rhombohedral YAlCO (R-3m, No. 166) by r2SCAN -> shear modulus (VRH average) 113.8 GPa, VRH-averaged elastic modulus E 277.3 GPa, C11 315.2 GPa, C12 75.76 GPa, C13 101.4 GPa
cubic BeCu₃Te₄ (P-43m, No. 215) by SevenNet-0 (machine-learned potential) -> shear modulus (VRH average) 3.32 GPa, VRH-averaged elastic modulus E 9.78 GPa, C11 60.34 GPa, C12 58.29 GPa, C44 6.91 GPa, VRH Poisson's ratio 0.472
cubic Zr₄Rh₄Sb₃As (P-43m, No. 215) by SevenNet-l3i5 (machine-learned potential) -> shear modulus (VRH average) 42.22 GPa, VRH-averaged elastic modulus E 114.9 GPa, C11 190.1 GPa, C12 111.7 GPa, C44 44.39 GPa, VRH Poisson's ratio 0.361
tetragonal Cs₂SnCl₄I₂ (I4/mmm, No. 139) by r2SCAN -> shear modulus (VRH average) 5.92 GPa, VRH-averaged elastic modulus E 15.12 GPa, C11 20.79 GPa, C12 6.92 GPa, C13 8.87 GPa
orthorhombic Li₈SnPbO₈ (Amm2, No. 38) by MACE-MPA-0 (machine-learned potential) -> shear modulus (VRH average) 40.61 GPa, VRH-averaged elastic modulus E 102.9 GPa, VRH Poisson's ratio 0.267, v_L (polycrystal) 5.534 km s⁻¹, polycrystalline shear wave velocity 3.122 km s⁻¹, Debye temperature Θ_D from the average sound velocity 461.0 K
rhombohedral LiSmSe₂ (R-3m, No. 166) by PET-OMat-S (machine-learned potential) -> shear modulus (VRH average) 22.20 GPa, VRH-averaged elastic modulus E 56.12 GPa, C11 87.01 GPa, C12 26.16 GPa, C13 19.59 GPa, C33 59.46 GPa
tetragonal CaAgGa₃ (I4mm, No. 107) by PET-OMat-S (machine-learned potential) -> shear modulus (VRH average) 18.33 GPa, VRH-averaged elastic modulus E 49.29 GPa, C11 61.30 GPa, C12 38.60 GPa, C13 51.78 GPa, C33 95.12 GPa
orthorhombic CaPdSn₂ (Pnma, No. 62) by PET-OMAD-S (machine-learned potential) -> shear modulus (VRH average) 21.66 GPa, VRH-averaged elastic modulus E 58.57 GPa, VRH Poisson's ratio 0.352, v_L (polycrystal) 3.676 km s⁻¹, polycrystalline shear wave velocity 1.757 km s⁻¹, Debye temperature Θ_D from the average sound velocity 207.7 K
cubic Pb₇SnS₈ (Fm-3m, No. 225) by SOGGA -> shear modulus (VRH average) 32.51 GPa, VRH-averaged elastic modulus E 82.89 GPa, C11 155.2 GPa, C12 14.50 GPa, C44 18.24 GPa, VRH Poisson's ratio 0.275
rhombohedral Cd₄Mg₃S₂Se₅ (R3m, No. 160) by PET-OMat-S (machine-learned potential) -> shear modulus (VRH average) 33.64 GPa, VRH-averaged elastic modulus E 85.84 GPa, C11 109.5 GPa, C12 41.43 GPa, C13 40.67 GPa, C33 109.8 GPa
monoclinic Na₂YBiTe₄ (P2/m, No. 10) by r2SCAN -> shear modulus (VRH average) 19.22 GPa, VRH-averaged elastic modulus E 47.84 GPa, VRH Poisson's ratio 0.244, v_L (polycrystal) 3.224 km s⁻¹, polycrystalline shear wave velocity 1.875 km s⁻¹
rhombohedral K₅HBr₄ (R-3m, No. 166) by PET-MAD-S 1.6 (machine-learned potential) -> shear modulus (VRH average) 8.65 GPa, VRH-averaged elastic modulus E 21.57 GPa, C11 24.03 GPa, C12 8.22 GPa, C13 10.03 GPa, C33 22.91 GPa
trigonal InAl₅As₄P₂ (P3m1, No. 156) by PBEsol -> shear modulus (VRH average) 37.43 GPa, VRH-averaged elastic modulus E 95.94 GPa, C11 128.1 GPa, C12 51.78 GPa, C13 37.81 GPa
orthorhombic Cd₂HgSe₃ (Imm2, No. 44) by GAM -> shear modulus (VRH average) 13.78 GPa, VRH-averaged elastic modulus E 36.65 GPa, VRH Poisson's ratio 0.330, v_L (polycrystal) 3.082 km s⁻¹, polycrystalline shear wave velocity 1.552 km s⁻¹, Debye temperature Θ_D from the average sound velocity 163.1 K
triclinic Li₄MnVP₃O₁₂ (P1, No. 1) by r2SCAN -> shear modulus (VRH average) 43.48 GPa, VRH-averaged elastic modulus E 112.2 GPa, maximum site-projected spin moment 4.367 μB, VRH Poisson's ratio 0.290, v_L (polycrystal) 7.035 km s⁻¹, polycrystalline shear wave velocity 3.827 km s⁻¹
KUF6 (R-3) by SevenNet-0 (machine-learned potential) -> shear modulus (VRH average) 3.25 GPa, VRH-averaged elastic modulus E 9.06 GPa, C11 24.64 GPa, C12 15.07 GPa, C13 6.38 GPa, C33 25.01 GPa
palladium by MACE-MPA-0 (machine-learned potential) -> shear modulus (VRH average) 46.28 GPa, VRH-averaged elastic modulus E 125.1 GPa, C11 170.7 GPa, C12 125.5 GPa, C44 74.48 GPa, VRH Poisson's ratio 0.352 [observed: shear modulus 43 GPa (polycrystal, coarse-grained, fully dense), Young's modulus 117 GPa (99.5% purity), C11 227.1 GPa (single crystal, 300 K), C12 173.5 GPa (single crystal), C44 71.37 GPa (single crystal, 293 K, ultrasonic), Poisson's ratio 0.394 (fcc, 298 K, annealed)]
rhombohedral KIrTe₂ (R-3m, No. 166) by PBEsol -> shear modulus (VRH average) 26.16 GPa, VRH-averaged elastic modulus E 66.40 GPa, C11 122.4 GPa, C12 37.43 GPa, C13 27.67 GPa
CsNiF3 (Pm-3m) by PBEsol (remark: not the ground state) -> shear modulus (VRH average) 40.79 GPa, VRH-averaged elastic modulus E 104.8 GPa, maximum phonon frequency at Γ (simulation cell) 396.6 cm^-1, maximum site-projected spin moment 1.724 μB, VRH Poisson's ratio 0.284, v_L (polycrystal) 4.857 km s⁻¹ [observed: CsNiF3 (P63/mmc): ordered moment 2.26 μB (for Ni, neutron diffraction)]
MgBeZn2Se4 (Ama2) by MACE-MPA-0 (machine-learned potential) -> shear modulus (VRH average) 26.92 GPa, VRH-averaged elastic modulus E 70.12 GPa, maximum phonon frequency at Γ (simulation cell) 478.1 cm^-1, ΔE vs. I-42m order 6.431 meV/atom, VRH Poisson's ratio 0.302, v_L (polycrystal) 4.667 km s⁻¹
tetragonal Nb₈Cu (I4/mmm, No. 139) by GFN1-xTB (tight binding) -> shear modulus (VRH average) 25.84 GPa, VRH-averaged elastic modulus E 70.84 GPa, C11 104.9 GPa, C12 87.76 GPa, C13 78.47 GPa, C33 122.9 GPa
orthorhombic MnPd₆In (Cmmm, No. 65) by MACE-MPA-0 (machine-learned potential) -> shear modulus (VRH average) 48.49 GPa, VRH-averaged elastic modulus E 130.1 GPa, maximum phonon frequency at Γ (simulation cell) 199.8 cm^-1, ΔE vs. I4mm order -0.540 meV/atom, VRH Poisson's ratio 0.342, v_L (polycrystal) 4.377 km s⁻¹
rutile titanium(IV) oxide (P4₂/mnm, No. 136) by r2SCAN -> shear modulus (VRH average) 118.8 GPa, VRH-averaged elastic modulus E 304.9 GPa, C11 290.3 GPa, C12 199.5 GPa, C13 164.5 GPa [observed: shear modulus 111 GPa (rutile), Young's modulus 283 GPa (rutile, ceramic), C11 284.2 GPa (rutile, single crystal, 100 K), C12 176 GPa (rutile, single crystal, 293 K), C13 149 GPa (rutile, single crystal, 293 K)]
W2Ru2Cu3Ni (Cm) by MACE-MPA-0 (machine-learned potential) -> shear modulus (VRH average) 85.69 GPa, VRH-averaged elastic modulus E 230.5 GPa, maximum phonon frequency at Γ (simulation cell) 243.7 cm^-1, ΔE vs. Fmmm order -5.103 meV/atom, VRH Poisson's ratio 0.345, v_L (polycrystal) 5.316 km s⁻¹
tetragonal Co₄AgPd (P4/mmm, No. 123) by EAM (force field) -> shear modulus (VRH average) 54.71 GPa, VRH-averaged elastic modulus E 147.7 GPa, C11 254.1 GPa, C12 97.76 GPa, C13 147.3 GPa, C33 187.6 GPa
orthorhombic Sr₂Ni₄GeP₃ (Amm2, No. 38) by MACE-MPA-0 (machine-learned potential) -> shear modulus (VRH average) 32.60 GPa, VRH-averaged elastic modulus E 76.62 GPa, VRH Poisson's ratio 0.175, v_L (polycrystal) 3.780 km s⁻¹, polycrystalline shear wave velocity 2.372 km s⁻¹, Debye temperature Θ_D from the average sound velocity 305.5 K
tetragonal Sr₂RhNiSi₂ (P-4m2, No. 115) by SevenNet-l3i5 (machine-learned potential) -> shear modulus (VRH average) 16.30 GPa, VRH-averaged elastic modulus E 40.29 GPa, C11 86.30 GPa, C12 19.76 GPa, C13 13.31 GPa, C33 20.09 GPa
rhombohedral Fe₆GaSi (R-3m, No. 166) by PET-OMat-S (machine-learned potential) -> shear modulus (VRH average) 64.49 GPa, VRH-averaged elastic modulus E 171.1 GPa, C11 300.1 GPa, C12 112.0 GPa, C13 76.66 GPa, C33 346.7 GPa
tetragonal NbCu (P4/nmm, No. 129) by SevenNet-l3i5 (machine-learned potential) (remark: doubtful: the cell is unstable against strain in DFT) -> shear modulus (VRH average) 39.19 GPa, VRH-averaged elastic modulus E 108.4 GPa, C11 182.2 GPa, C12 158.7 GPa, C13 127.6 GPa, C33 202.4 GPa
monoclinic MgZnHg₄S₆ (Cm, No. 8) by PET-OMat-S+D3(BJ) (machine-learned potential) -> shear modulus (VRH average) 17.95 GPa, VRH-averaged elastic modulus E 48.90 GPa, VRH Poisson's ratio 0.362, v_L (polycrystal) 3.650 km s⁻¹, polycrystalline shear wave velocity 1.696 km s⁻¹, Debye temperature Θ_D from the average sound velocity 197.0 K
Ca2Se3 (P-1) by PBEsol -> shear modulus (VRH average) 18.80 GPa, VRH-averaged elastic modulus E 49.61 GPa, VRH Poisson's ratio 0.320, v_L (polycrystal) 4.151 km s⁻¹, polycrystalline shear wave velocity 2.137 km s⁻¹
monoclinic CoIrHf₃Si₄ (Cm, No. 8) by PET-OMat-S (machine-learned potential) -> shear modulus (VRH average) 68.96 GPa, VRH-averaged elastic modulus E 181.8 GPa, VRH Poisson's ratio 0.318, v_L (polycrystal) 4.956 km s⁻¹, polycrystalline shear wave velocity 2.562 km s⁻¹, Debye temperature Θ_D from the average sound velocity 340.4 K